First-principles data

formula	symmetry	system	measured	method	remark	result
NbTi3Si4	Pmmm	-	-	PW91	-	density of states within about 0.2 eV of the Fermi level 0.618 states/eV per atom
ordered Ge0.25Si0.75	P-4m2	biaxially strained by -1% in the (100) plane	Ge0.25Si0.75 (diamond-type random alloy, Fd-3m): highest zone-centre phonon 502 cm⁻¹ (film, 300 K, Raman scattering)	DFT (PBEsol)	without LO-TO splitting	highest zone-center phonon 499 cm-1
ordered Ge0.25Si0.75O2	C2	biaxially strained by +0.8% in the (001) plane	-	WC	-	computed smallest direct gap 5.028 eV
MoW2NbC4	Pmm2	-	-	WC	-	formation energy -0.25 eV/atom
MoSiC2	R3m	-2.4% biaxial strain in the (10-10) plane	-	DFT (PBE)	-	computed band gap 0.00 eV
SrHfS3	Pm-3m	-	-	MACE-MPA-0 (machine-learned potential)	-	volume 24.5 Å³/atom
ferroelectric lithium niobate	R3c	-	volume 10.62 Å³/atom (293 K, diffraction)	DFT (PBE)	-	volume 10.9 Å³/atom
YPd4B	P6/mmm	-	-	PET-OMat-S (machine-learned potential)	-	elastic constant C44 39.35 GPa; Poisson's ratio (Hill average) 0.333; longitudinal speed of sound in a polycrystal 4.789 km/s; transverse speed of sound in a polycrystal 2.395 km/s; elastic Debye temperature 316.2 K
L12 Pd3Pt	-	-	-	EAM (force field)	-	bulk modulus 240 GPa
PbSnO2	-	atomically thin sheet, strained +1% along both in-plane axes	-	DFT (PBE)	-	lowest optical phonon at the zone centre (negative if imaginary) 88.08 cm⁻¹
B2 AuCd	Pm-3m	biaxially strained by +1% in the (110) plane	-	DFT (PBEsol)	-	computed band gap 0.00 eV
B2 RuAl	Pm-3m	-1.2% biaxial strain in the (001) plane	-	DFT (r2SCAN)	-	lowest optical phonon at the zone centre (negative if imaginary) 331.5 cm⁻¹
ordered MgS0.6Se0.4	R3m	-	-	MACE-MPA-0 (machine-learned potential)	without LO-TO splitting	highest zone-center phonon 379 cm-1
SnPI	P3m1	-	-	PBE+D3(BJ)	doubtful: the cell is unstable against strain in DFT	elastic constant C11 74.45 GPa; elastic constant C12 36.34 GPa; elastic constant C13 14.77 GPa; elastic constant C33 24.44 GPa; elastic constant C44 -11.29 GPa
MgZn6O7	Imm2	biaxially strained by +2% in the (001) plane	-	DFT (PBE)	-	hole mass (harmonic mean over directions) 0.520 m_e; energy relative to the unstrained cell 2.932 meV/atom; mean in-plane stress, positive in tension 1.862 GPa
cerium dioxide (CeO2)	I4_1/amd	-	CeO2 (fluorite, Fm-3m): bulk modulus 204 GPa (300 K)	PET-OMat-S (machine-learned potential)	-	bulk modulus 119 GPa
TaGaP	P-62m	+1% uniaxial strain along [0001]	-	MACE-MPA-0 (machine-learned potential)	-	energy relative to the unstrained cell 0.853 meV/atom; uniaxial stress, positive in tension 1.714 GPa
ordered Sn0.1Si0.4Ge0.5	I-4m2	biaxially strained by -3.6% in the (001) plane	-	GFN1-xTB (tight binding)	-	energy relative to the unstrained cell 21.89 meV/atom; mean in-plane stress, positive in tension -4.190 GPa
Cd2SbI	-	sheet	-	PET-OMat-S (machine-learned potential)	-	formation energy -0.25 eV/atom
ZnTe	F-43m	+3% biaxial strain in the (001) plane	unstrained ZnTe (zinc blende, F-43m): highest zone-centre phonon 177 cm⁻¹ (single crystal, 300 K, off-resonance Raman)	MACE-MPA-0 (machine-learned potential)	without LO-TO splitting	highest zone-center phonon 159 cm-1
ScFe3O6	R3	-	-	DFT (PBE)	-	density 4.833 g/cm³; mean distance to the nearest neighbour 1.948 Å; lattice constant a 5.121 Å; lattice constant c 14.00 Å; mean distance from the Sc site to its 6 nearest neighbours 2.126 Å
MgAl2SnO6	R32	at 8 GPa	-	SCAN	-	electron effective mass 0.38 m_e
Ta3Nb2VN6	P-6	+1% uniaxial strain along [0001]	-	DFT (PBEsol)	-	density of states within about 0.4 eV of the Fermi level 0.169 states/eV per atom; energy relative to the unstrained cell 2.041 meV/atom; uniaxial stress, positive in tension 5.831 GPa
tetragonal rutile tin dioxide	-	uniaxial [001] strain of -2%	-	DFT (PBEsol)	-	lowest optical phonon at the zone centre (negative if imaginary) 97.97 cm⁻¹
NiFeO3	R32	-	-	PET-OMat-S (machine-learned potential)	-	bulk modulus 167 GPa
Ag2SrSnS4	C2/m	-	-	DFT (LDA)	-	formation energy -0.83 eV/atom
lutetium niobate (LuNbO4)	P-4m2	-	-	PET-MAD-S 1.6 (machine-learned potential)	-	volume 11.0 Å³/atom
iron chromium sulfide (FeCr2S4)	Fd-3m	uniaxial [110] strain of -1.2%	-	SevenNet-0 (machine-learned potential)	-	energy relative to the unstrained cell 0.410 meV/atom; uniaxial stress, positive in tension -0.643 GPa
In2ScAlN4	Cm	under uniaxial strain of +2% in the [100] direction, other dimensions fixed	-	DFT (PBE)	-	electron effective mass 0.17 m_e
ordered Ge0.5Si0.5O2	C2	-	-	DFT (PBEsol)	-	shortest distance from Ge to its first shell of neighbours 1.758 Å; longest distance from Ge to its first shell of neighbours 1.773 Å
Fe7Co	P2/m	+1.6% biaxial strain parallel to (100), zero out-of-plane strain	-	DFT (PBE)	-	magnetic moment 2.35 μB/atom
CrPt2CoO4	P-1	biaxially strained by +0.8% in the (010) plane	-	PET-OMat-S (machine-learned potential)	-	volume 11.2 Å³/atom